Computed values

[GGA-PBEsol] cubic SnK4S4 [P-43m] (remark: without LO-TO splitting): highest Γ-point phonon frequency = 329 cm^-1
[GGA-PBEsol] pyrochlore Ti2Yb2O7: frequency of the lowest Γ-point optical mode (negative values denote imaginary frequencies) = 10.00 cm^-1, mean electronic dielectric constant ε_∞ = 6.014, polarization-averaged long-wavelength refractive index = 2.452, signed birefringence (n_ε − n_ω) = 0.000
[DFT-LDA] Ta3Nb3C4 [P3m1] (remark: doubtful: the average over energy may be far from the value at the Fermi level itself, and can even change the other way): D(E) averaged from about 0.2 eV below to about 0.2 eV above E_F = 0.649 states/eV per atom
[GW (G0W0@PBE)] rhombohedral TlGeI3 [R3m], ε = +1.6% along [0001], all other strain components zero: theoretical bandgap = 1.59 eV
[PW91] VSn2 [P6422], +2.4% uniaxial strain along [0001]: net magnetization = 0.21 Bohr magnetons per atom
[r2SCAN+D3(BJ)] trigonal Ga3InTe2Se2 [P3m1] (remark: doubtful: the gap is so narrow that the bands may be inverted): conduction-band effective mass = 0.07 mₑ
[HSE06@PBE] Ga2BP3 [P3m1]: theoretical smallest direct gap = 1.748 eV
[SevenNet-0 (machine-learned potential)] orthorhombic ordered Hf0.5Ti0.5Si [Pmn21]: volume per atom = 16.1 Å³/atom
[HSE] orthorhombic Sn2Cs2Cl3Br3 [Pmm2]: theoretical bandgap = 1.38 eV [experiment: CsSnCl1.5Br1.5 (alloy, Pm-3m): band gap = 2.26 eV (diffuse reflectance)]
[GGA-PBEsol] cubic GaAuLi2 [F-43m], under an applied pressure of 5 GPa: volume per atom = 13.8 Å³/atom [experiment: GaAuLi2 (F-43m) at ambient pressure: volume = 14.81 Å³/atom (diffraction)]
[HSE06@PBE] h-BN, ε_biax = -1% in the (0001) plane: theoretical smallest direct gap = 4.926 eV [experiment: BN (hexagonal (layered), P63/mmc): smallest direct gap = 6.42 eV (film, 300 K, photocurrent excitation spectroscopy)]
[PET-OMat-S (machine-learned potential)] BaAg2In [R-3m]: enthalpy of formation = -0.28 eV atom⁻¹